First-principles data

(0001) AlAg₃Cu₂ surface (P-62m), slab: large; r2SCAN; Ead of H using r²SCAN -0.22 eV; Ead of S using r²SCAN -1.77 eV; r2SCAN-calculated ΔΔE_ads(H − S) 1.56 eV
(010) CuPdTi₄ surface (Cmmm); r2SCAN; surface energy γ 1.87 J/m²
Bi₂La₅Sb₂ (Cmce); r²SCAN+rVV10; crystal elongation from the Wulff construction 1.02; flatness of the equilibrium crystal shape 1.11; largest {hkl} Wulff area fraction 22 %; weighted surface energy of the Wulff shape 0.889 J/m²; formation energy at a particle size of 5 nm -1.006 eV/atom; Wulff shape sphericity Ψ 0.96
PdNdAs (P6₃/mmc); r2SCAN; shear modulus μ 43 GPa; E-modulus 115 GPa
FeSi-type RuSi; r²SCANh; calculated minimum vertical gap between the valence and conduction bands 0.83 eV; calculated fundamental gap including spin–orbit effects 0.64 eV; calculated density 8.32 g/cm3; signed distance to the hull of all other phases (positive above) -93 meV per atom; vs measured: band gap = 0.31 eV (activated resistivity), band gap = 0.26 eV (electrical transport), density = 8.25 g/cm³ (FeSi type)
CoScC₂ (P4/nmm); r2SCAN; calculated density 5.32 g/cm3; signed distance to the hull of all other phases (positive above) 10 meV per atom; crystal binding energy relative to isolated atoms 6.33 eV/atom; density of states at the Fermi level 0.11 per eV per atom
Th2Cu2Au (P4/mbm), (201) surface; BEEF-vdW, on RPBE's structures; ΔE_ads of H* (DFT, BEEF-vdW) -0.64 eV; E_ads of CO (BEEF-vdW) -1.81 eV; BEEF-vdW adsorption energy difference E_ads(H) − E_ads(CO) 1.18 eV
(11-1) HgAgBr₃ surface (C2/m); r²SCAN+D4 (remark: perhaps lowered by a distortion); surface energy γ 0.18 J/m²
BaSr3Zr4O12 (Pm), (010) surface; r2SCAN (remark: from the mean of two faces 1.8 eV apart); semilocal EA 0.83 eV; ionisation potential from a semi-local functional 4.96 eV
Co₁₂Ca₂P₇ (P-6); r2SCAN; calculated bandgap energy 0.00 eV
ZrSbH (P4/nmm); HSE06 with spin-orbit coupling; calculated bandgap energy 0.00 eV
PbCaTe₂ (I4₁/amd); r²SCAN+rVV10; E_f -1.19 eV/atom